SnAg₃F₈ in C222 by r2SCAN (remark: the magnetic order is undecided) -> maximum magnetic moment on an individual atom 0.31 μB, μ_0M 0.05 T, modulus of the electron spin polarization P(E_F) 96 %, energetic preference for ferromagnetism over the lowest-lying alternative ordering 2 meV per magnetic atom
PtPdFe in C2/m by r2SCAN -> maximum magnetic moment on an individual atom 3.48 μB, μ_0M 1.12 T, modulus of the electron spin polarization P(E_F) 52 %, energetic preference for ferromagnetism over the lowest-lying alternative ordering 44 meV per magnetic atom
Ti₃Cu₂TlRb₃Se₈ in R3̄m by r2SCAN (remark: the magnetic order is undecided) -> maximum magnetic moment on an individual atom 0.65 μB, μ_0M 0.06 T, modulus of the electron spin polarization P(E_F) 100 %, energetic preference for ferromagnetism over the lowest-lying alternative ordering 0.0 meV per magnetic atom
TiScMnO₅ in P2₁/c by r2SCAN+U -> maximum magnetic moment on an individual atom 3.31 μB, μ_0M 0.48 T, energetic preference for ferromagnetism over the lowest-lying alternative ordering 1 meV per magnetic atom
Y4AgGa3 in P21/m by r2SCAN (remark: the magnetic order is undecided) -> maximum magnetic moment on an individual atom 0.15 μB, μ_0M 0.09 T, modulus of the electron spin polarization P(E_F) 23 %
WFe3C in P4/mmm by r2SCAN (remark: the magnetic order is undecided) -> maximum magnetic moment on an individual atom 2.89 μB, μ_0M 0.00 T, modulus of the electron spin polarization P(E_F) 0.00 %, energetic preference for ferromagnetism over the lowest-lying alternative ordering -3 meV per magnetic atom
Cr₂SiO₆ in P4₂/mnm by HSE06 -> maximum magnetic moment on an individual atom 1.71 μB, μ_0M 0.00 T, energetic preference for ferromagnetism over the lowest-lying alternative ordering -19 meV per magnetic atom
CoNiGeO₄ in Imma by r2SCAN+U -> maximum magnetic moment on an individual atom 2.61 μB, μ_0M 0.00 T, energetic preference for ferromagnetism over the lowest-lying alternative ordering -2 meV per magnetic atom
CoNiYO₄ in Pnma by r2SCAN+U -> maximum magnetic moment on an individual atom 2.75 μB, μ_0M 0.00 T, energetic preference for ferromagnetism over the lowest-lying alternative ordering -48.7 meV per magnetic atom
Hf₂InFeO₆ in Pca2₁ by r2SCAN+U -> maximum magnetic moment on an individual atom 3.28 μB, μ_0M 0.00 T, energetic preference for ferromagnetism over the lowest-lying alternative ordering -72 meV per magnetic atom
Co2NbN2 in C2/m by r2SCAN+rVV10 -> maximum magnetic moment on an individual atom 1.65 μB, μ_0M 0.00 T, modulus of the electron spin polarization P(E_F) 0.00 %
Ir₂Ag₂O₅ in R3̄m by r2SCAN -> maximum magnetic moment on an individual atom 0.42 μB, μ_0M 0.18 T, modulus of the electron spin polarization P(E_F) 54 %, energetic preference for ferromagnetism over the lowest-lying alternative ordering 5 meV per magnetic atom
TiNaK₂F₆ in Immm by r2SCAN+U (remark: the magnetic order is undecided) -> maximum magnetic moment on an individual atom 0.72 μB, μ_0M 0.08 T, energetic preference for ferromagnetism over the lowest-lying alternative ordering 0.0 meV per magnetic atom
VMgSi₂O₆ in C2/c by r2SCAN+U -> maximum magnetic moment on an individual atom 2.28 μB, μ_0M 0.00 T, energetic preference for ferromagnetism over the lowest-lying alternative ordering -3 meV per magnetic atom
RuIn₂O₆ in P4₂/mnm by r2SCAN (remark: the magnetic order is undecided) -> maximum magnetic moment on an individual atom 1.10 μB, μ_0M 0.21 T, modulus of the electron spin polarization P(E_F) 96 %, energetic preference for ferromagnetism over the lowest-lying alternative ordering 0.0 meV per magnetic atom
SrMnN2 in P21/c by r2SCAN -> maximum magnetic moment on an individual atom 1.90 μB, μ_0M 0.00 T, energetic preference for ferromagnetism over the lowest-lying alternative ordering -102.2 meV per magnetic atom
Cr₂GeO₆ in P4₂/mnm by r2SCAN+U -> maximum magnetic moment on an individual atom 1.87 μB, μ_0M 0.55 T, modulus of the electron spin polarization P(E_F) 100 %, energetic preference for ferromagnetism over the lowest-lying alternative ordering 33 meV per magnetic atom
IrBiYO₅ in P1̄ by HSE06+D3 -> maximum magnetic moment on an individual atom 0.36 μB, μ_0M 0.00 T
Fe₂Sc₃Ge₃ in Cmcm by r2SCAN -> maximum magnetic moment on an individual atom 2.32 μB, μ_0M 0.00 T, modulus of the electron spin polarization P(E_F) 0.00 %, energetic preference for ferromagnetism over the lowest-lying alternative ordering -26 meV per magnetic atom
Ti₈Si in Cm by r2SCAN (remark: the magnetic order is undecided) -> maximum magnetic moment on an individual atom 0.74 μB, μ_0M 0.00 T, modulus of the electron spin polarization P(E_F) 4 %, energetic preference for ferromagnetism over the lowest-lying alternative ordering -1 meV per magnetic atom
RuBi₆O₁₂ in P1̄ by r2SCAN -> maximum magnetic moment on an individual atom 1.06 μB, μ_0M 0.00 T, energetic preference for ferromagnetism over the lowest-lying alternative ordering -5 meV per magnetic atom
SrCo2NbN3 in Cmcm by r2SCAN (remark: the magnetic order is undecided) -> maximum magnetic moment on an individual atom 1.83 μB, μ_0M 0.43 T, modulus of the electron spin polarization P(E_F) 7 %, energetic preference for ferromagnetism over the lowest-lying alternative ordering 0.0 meV per magnetic atom
Cu₃Te₄Cl₄ in Cmce by optB86b-vdW (remark: the magnetic order is undecided) -> maximum magnetic moment on an individual atom 0.44 μB, μ_0M 0.04 T, energetic preference for ferromagnetism over the lowest-lying alternative ordering -2 meV per magnetic atom
CrGe4 in Pmma by r2SCAN -> maximum magnetic moment on an individual atom 2.87 μB, μ_0M 0.00 T, modulus of the electron spin polarization P(E_F) 0.00 %
Tc₂MnO₆ in P3̄1m by r2SCAN -> maximum magnetic moment on an individual atom 2.40 μB, μ_0M 0.00 T, energetic preference for ferromagnetism over the lowest-lying alternative ordering -22.4 meV per magnetic atom
MoZnO₃ in R3̄c by r2SCAN+U (remark: the magnetic order is undecided) -> maximum magnetic moment on an individual atom 1.18 μB, μ_0M 0.42 T, energetic preference for ferromagnetism over the lowest-lying alternative ordering 1 meV per magnetic atom
ScMn₇S₈ in Fm3̄m by r2SCAN (remark: the magnetic order is undecided) -> maximum magnetic moment on an individual atom 4.31 μB, μ_0M 0.00 T, modulus of the electron spin polarization P(E_F) 0.00 %, energetic preference for ferromagnetism over the lowest-lying alternative ordering -26 meV per magnetic atom
La3B2 in P4/mbm by r2SCAN -> maximum magnetic moment on an individual atom 0.18 μB, μ_0M 0.00 T, modulus of the electron spin polarization P(E_F) 0.00 %, energetic preference for ferromagnetism over the lowest-lying alternative ordering -153 meV per magnetic atom
RuV2O6 in P-1 by r2SCAN+U -> maximum magnetic moment on an individual atom 0.84 μB, μ_0M 0.25 T, modulus of the electron spin polarization P(E_F) 37 %
ScCa₃ in P4/mmm by r2SCAN -> maximum magnetic moment on an individual atom 0.95 μB, μ_0M 0.00 T, modulus of the electron spin polarization P(E_F) 0.00 %, energetic preference for ferromagnetism over the lowest-lying alternative ordering -96 meV per magnetic atom
lithium iron(III) diphosphate in P1̄ by r2SCAN+U -> maximum magnetic moment on an individual atom 3.50 μB, μ_0M 0.00 T, energetic preference for ferromagnetism over the lowest-lying alternative ordering -3 meV per magnetic atom [expt.: LiFeP2O7 (P21): ordered moment 4.6 μB (for Fe, at 1.5 K)]
NiAs-type manganese monoarsenide by r2SCAN -> maximum magnetic moment on an individual atom 3.72 μB, μ_0M 1.23 T, modulus of the electron spin polarization P(E_F) 7 %, energetic preference for ferromagnetism over the lowest-lying alternative ordering 71 meV per magnetic atom [expt.: ordered moment 3.3 μB (for Mn, 4 K, neutron diffraction), saturation magnetisation 0.842 T (298 K)]